DFT results

AlN in P42/mnm by DFT-HSE06 => calculated minimum direct band gap 5.215 eV [observed: AlN (F-43m): smallest direct gap = 5.93 eV (film, spectroscopic ellipsometry)]